Calculated properties

Within r2SCAN+rVV10, V2ZrCaO8(100) [I-4m2, no. 119] is found to have an IP of 7.68 eV.
Within r2SCAN, Al2SbP(112) [P-4m2, no. 115] is found to have an IP of 5.30 eV.
Within r2SCAN, Sn2Cd2SbP3(001) [C2, no. 5] is found to have an IP of 4.73 eV.
Within r2SCAN, Al2SrAs2O7(0001) [R-3c, no. 167] is found to have an IP of 4.44 eV.
Within r2SCAN, Sr4GeN4(001) [P2_1/c, no. 14] is found to have an IP of 1.92 eV.
Zn3SeS2(010) [Cc, no. 9] was studied in r2SCAN+rVV10, where its IP equals 6.21 eV.
Within r2SCAN, the (11-20) surface of ZnGa4As4S [R3m] is found to have an IP of 5.28 eV.
Within r2SCAN, the (0001) surface of Sr5Nb4O15 [P-3c1] is found to have an IP of 5.54 eV.
Within r2SCAN+rVV10, the (010) surface of Sb2Se3 [P21/c] is found to have an IP of 5.47 eV. Experiment gives Sb2Se3 (orthorhombic, Pbnm setting, Pnma) an ionisation energy of 5.13 eV ((100) face, XPS valence band edge and secondary electron cut-off).
Within r2SCAN, a (100) slab of calcium gallium sulfide (CaGa2S4) [P2_1/c, no. 14] is found to have an IP of 6.25 eV.
A (011) slab of lead selenohypodiphosphate (Pb2P2Se6) [P2_1/c, no. 14] was studied in r2SCAN+rVV10, where its IP equals 5.74 eV.
The (100) surface of CaSc2O4 [Cmce] was studied in r2SCAN, where its IP equals 6.04 eV.
IrSr4O6(11-20) [R-3c, no. 167] was studied in r2SCAN, where its IP equals 2.41 eV.
NbLa2KO6(110) [P2_1/c, no. 14] was studied in r2SCAN, where its IP equals 4.47 eV.
The (01-1) surface of PbAu2F8 [P-1] was studied in r2SCAN+rVV10, where its IP equals 9.16 eV.
Within r2SCAN+rVV10, BaSbO2Br(130) [Cmcm, no. 63] is found to have an IP of 5.00 eV.
HgNa2F6(101) [Pnnm, no. 58] was studied in r2SCAN, where its IP equals 8.70 eV.
A (101) slab of strontium oxyorthosilicate (Sr3SiO5) [I4/mcm, no. 140] was studied in r2SCAN, where its IP equals 4.43 eV.
The (010) surface of CaZn2O3 [Cmc21] was studied in r2SCAN, where its IP equals 5.28 eV.
Zn4TeSe3(102) [I-42m, no. 121] was studied in r2SCAN, where its IP equals 5.79 eV.
Within r2SCAN, ZnHgTeS(11-20) [R3m, no. 160] is found to have an IP of 5.56 eV.
Bi3O5(11-1) [C2/m, no. 12] was studied in r2SCAN, where its IP equals 5.75 eV.
Within r2SCAN+rVV10, the (10-1) surface of Ba2TeO5 [C2/c] is found to have an IP of 3.87 eV.
Within r2SCAN, CaSrGe(100) [Pnma, no. 62] is found to have an IP of 2.25 eV.